| Formula | Symmetry | Method | Volume [Å³ per atom] | experimental value |
|---|---|---|---|---|
| Co$_{2}$Pt$_{6}$Ni | Fmmm, No. 69 | EAM (force field) | 14 | - |
| CeNiSb$_{2}$ | P4/nmm, No. 129 | SevenNet-0 (machine-learned potential) | 23 | - |
| AuSn$_{2}$Sb | R$\bar{3}$m, No. 166 | r2SCAN meta-GGA | 26 | - |
| Fe$_{4}$Pt$_{3}$Pd | P$\bar{1}$, No. 2 | EAM (force field) | 13 | - |
| Ba4SrTa4O15 | P-3m1 | r2SCAN meta-GGA | 14 | - |
| Pd$_{2}$AgZn$_{6}$ | P$\bar{6}$2m, No. 189 | DFT (PBEsol) | 14 | - |
| Ag$_{2}$TiTe$_{3}$ | Cmc2$_{1}$, No. 36 | HSE06 hybrid DFT | 32 | - |
| Ca$_{2}$Ag$_{2}$Zn | C2/m, No. 12 | r2SCAN meta-GGA | 24 | - |
| Ru$_{5}$Ni$_{5}$IrCo | Imm2, No. 44 | r2SCAN meta-GGA | 12 | - |
| Zr$_{3}$TiNb$_{2}$Sn$_{2}$Pb | Amm2, No. 38 | r2SCAN meta-GGA | 21 | - |
| Ba$_{4}$Pt$_{8}$As$_{3}$P | C222, No. 21 | HSE06 hybrid DFT | 27 | - |
| Ru$_{2}$NiCuAl$_{4}$ | I4mm, No. 107 | SevenNet-0 (machine-learned potential) | 13 | - |
| KRbPt2F12 | R-3m | PET-MAD-S 1.6 (machine-learned potential) | 15 | - |
| CoPt | P4/nmm, No. 129 | PET-OMat-S (machine-learned potential) | 13 | CoPt (P4/mmm): volume = 13.34 Å³/atom (diffraction) |
| Ag6Ni2RhAu3 | Cmmm | HSE06 hybrid DFT | 16 | - |
| LaY$_{3}$Hf$_{4}$O$_{14}$ | R$\bar{3}$m, No. 166 | r2SCAN meta-GGA | 13 | - |